PBEsol predicts that HT-TiPtGe (Pnma) (-2.25% biaxial strain in the (001) plane, other dimensions held) has a calculated electronic band gap of 0.00 eV.

mBEEF predicts that PtTiSe2Te2 (#8) (constrained to the ZrPtSe2Te2 lattice) has a calculated electronic band gap of 0.00 eV.

HSE06 gives NiPt6FeMn (#42) a calculated electronic band gap of 0.00 eV.

HSE06 gives SbAlO3 (#8) (constrained to the SbGaO3 lattice) a calculated electronic band gap of 4.01 eV.

SCAN+rVV10 predicts that TaVGe (#139) has a calculated electronic band gap of 0.00 eV.

PBEsol+DMFT predicts that Ir2Nb3Zr3 (#25) (under +3.38% shear between [100] and [001]) has a calculated electronic band gap of 0.00 eV.

HSE06 gives Cd2MgCaBa2Sb2As2 (#8) a calculated electronic band gap of 0.83 eV.

HSE06 predicts that SnCd2SeTe2 (#71) (constrained to the Pb2SnSeTe2 lattice) has a calculated electronic band gap of 0.00 eV.

PBE0 gives ZrAg2Rb2Se4 (#21) a calculated electronic band gap of 3.15 eV.

LDA predicts that NiRuMoW (#25) has a calculated electronic band gap of 0.00 eV.

HSE06 predicts that chalcopyrite zinc germanium phosphide (#122) (-1% equibiaxial strain in (110)) has a calculated electronic band gap of 1.93 eV. When unstrained ZnGeP2 (I-42d) is measured, the band gap is 2.0 eV (single crystal, absorption edge and electroreflectance).

HSE06 gives Sc2PdSi2 (C2/m) (+2.4% uniaxial strain along [001]) a calculated electronic band gap of 0.00 eV.

r2SCAN predicts that orthorhombic chromium monoboride (under +1.5% shear between [001] and [100]) has a calculated electronic band gap of 0.00 eV. Measurements on unstrained CrB (orthorhombic, Bf type, Cmcm) find a band gap of 0 eV (metallic, no gap).

HSE06+D3 gives rhombohedral molybdenum disulfide (under +3% shear between [1-100] and [0001]) a calculated electronic band gap of 1.57 eV.

r2SCAN gives MgAuPd2 (#131) (+1.5% [110] uniaxial strain, lateral dimensions fixed) a calculated electronic band gap of 0.00 eV.

HSE06 gives Mn2Pu (#227) a calculated electronic band gap of 0.00 eV.